Computed values

formula, space group, case, method, remark, result, measured
TiLa₂PbO₆, R3̄, -, DFT-PBE, -, calculated largest energy gap near the Fermi level 2.212 eV; calculated E_LUMO − E_HOMO 2.212 eV, -
GeSi3C3Sn, P3m1, "neutral C vacancy (next to 3 Si and 1 Sn), 32-atom cell, from the pure elements", SevenNet-l3i5 (machine-learned potential), -, E_f 1.3 eV, -
Co₂MoB₄(001), Immm, 18.5 Å thick, DFT (LDA), -, surface energy 2.9 J/m², -
α-GeSe, -, "2D slab, layer count 1", DFT (LDA), -, conduction band minimum below the vacuum level 3.5 eV, GeSe (Pnma): electron affinity 4.27 eV (ionisation energy less the band gap)
ordered In₀.₅Ga₁.₅O₃, Pc, -, DFT-PBE, -, cell volume per atom 11 Å³ per atom, -
Sn₂CuAu(101̄0), P3̄m1, 7.3 Å thick, WC, -, vacuum work function 4.2 eV, -
YScN₂, -, "(112̄0)-oriented film, approximately 8 Å thick, with Al on the outermost Sc sites", DFT-HSE06, -, conduction band minimum below the vacuum level 1.7 eV, -
TaTe2, P63/mmc, "sheet, 2 layers", PBE+D3(BJ), -, mean nearest-neighbour distance 2.785 angstrom; vertical height h between the lowest and highest atoms 10.31 angstrom; average spacing between adjacent layers 6.608 angstrom, -
Ni₃Ir(112̄0), R3̄m, 7.8 Å thick, DFT-PBE, -, surface energy 2.3 J/m², -
Sn₂Cr(0001), P6₄22, 12.4 Å thick, DFT-PBEsol, -, surface energy 0.6 J/m², -
SnTiS₃Se, P3m1, -, DFT-HSE06, -, calculated largest energy gap near the Fermi level 0.608 eV; calculated E_LUMO − E_HOMO 0.608 eV, -
TiHfC(100), Cmmm, 14.1 Å thick, DFT-PBE, -, vacuum work function 3.4 eV, -
fcc Al(111), -, 14.0 Å thick, DFT-r2SCAN, -, surface energy 0.9 J/m², "Al (fcc, Fm-3m): mean surface energy 1.14 J/m²"
CdPbI₄, R3̄m, -, PBE+D3(BJ), -, a-axis length 4.367 angstrom; unit-cell parameter c 41.89 angstrom, -
TiHfPb₂O₆, R3m, "substitutional silver on the lead site (site 2 of 2), Ag doping level: 12.5%", DFT-PBE, -, calculated largest energy gap near the Fermi level 2.099 eV; calculated E_LUMO − E_HOMO 0.000 eV, -
epsilon-FeSi(001), -, 11.2 Å thick, DFT (LDA), doubtful: it includes the strain energy of another functional's geometry, surface energy 2.9 J/m², -
Al4GaN5, R3m, -, HSE06@PBE, -, calculated largest energy gap near the Fermi level 4.195 eV; calculated E_LUMO − E_HOMO 4.195 eV, -
VMgLiO₄, Cmcm, -, DFT-PBE, -, a-axis length 5.686 angstrom; length of lattice vector b 8.660 angstrom; unit-cell parameter c 6.282 angstrom, "a = 5.628, b = 8.612, c = 6.238 Å (293 K, diffraction, on the paper's own axes)"
G-phase Al₁₂Mn(001), -, 7.4 Å thick, DFT-r2SCAN, -, electronic density of states near the Fermi level (within about 0.2 eV) 0.372 states/eV per atom, -
ordered Cd₀.₅Zn₀.₅Te(112̄0), P3m1, 11.0 Å thick, PBE0@PBE, -, conduction band minimum below the vacuum level 3.1 eV, -
PbSn₂Sr, P4/mmm, -, MACE-MPA-0 (machine-learned potential), -, cell volume per atom 30 Å³ per atom, -
NiAs-type CrTe, P63/mmc, -, DFT-PBEsol, -, electronic density of states near the Fermi level (within about 0.4 eV) 0.665 states/eV per atom; spin polarization ratio near the Fermi energy 35.96 %; maximum atom-resolved spin moment 3.302 μ_B, "ordered moment 2.45 μB (NiAs type, for Cr)"
Zn₃SeTe₂, I4̄m2, -, DFT-PBEsol, -, a-axis length 4.199 angstrom; unit-cell parameter c 17.69 angstrom, -
PbFBr, P4/nmm, "I substituting for Br, 1 in 8", SCAN, doubtful: it includes the strain energy of another functional's geometry, ΔE_sub 0.7 eV, -
ordered Sn₀.₂₅Ge₀.₇₅, P3m1, "neutral vacant germanium site (site 3 of 6), calculated in a cell of 32 atoms", DFT-PBEsol, -, average outward movement of the atoms coordinating the defect site -0.481 angstrom; largest atomic shift in the host crystal 0.496 angstrom, -
Mg₄Li₄AsP₃, P4̄3m, -, PBEsol+D3(BJ), doubtful: it includes the strain energy of another functional's geometry, excess enthalpy over a mechanical mixture of F4̄3m LiMgP and F4̄3m LiMgAs 2.435 meV/atom, -
ZrSe₃, P2₁/m, -, PBE+D3(BJ), -, a-axis length 5.348 angstrom; length of lattice vector b 3.720 angstrom; unit-cell parameter c 9.339 angstrom; crystal density 5.912 g/cc; mean nearest-neighbour distance 2.563 angstrom; lattice angle β of the conventional cell 97.19 deg, "a = 5.411, b = 3.749, c = 9.44 Å (on the paper's own axes)"
Si₃Sn₂C, P321, -, DFT-PBEsol, -, longitudinal wave speed cL in a polycrystal 5.945 km/s; polycrystalline shear wave velocity 3.420 km/s; θD from elastic constants 417.4 K, -
hexagonal diamond Sn(0001), -, "slab thickness 15.2 Å, H-passivated", DFT-r2SCAN, doubtful: the gap is so narrow that the bands may be crossed or inverted, calculated smallest valence-to-conduction band gap at the same k-point 0.069 eV, bulk Sn (Fd-3m): band gap 0 eV (at an unstated temperature)
B20 RhSi, -, "substitutional gallium on the silicon site, sublattice concentration 1/16", PET-OMat-S (machine-learned potential), -, ΔE_sub 0.1 eV, -
NiCoFe₂(110), P4/mmm, 6.1 Å thick, DFT-PBEsol, -, calculated bandgap energy 0.0 eV, -
SnK₄Te₄, P4̄3m, "neutral vacant tellurium site, relative to the pure elements, supercell of 36 atoms", PET-OMat-S (machine-learned potential), -, E_f 0.7 eV, -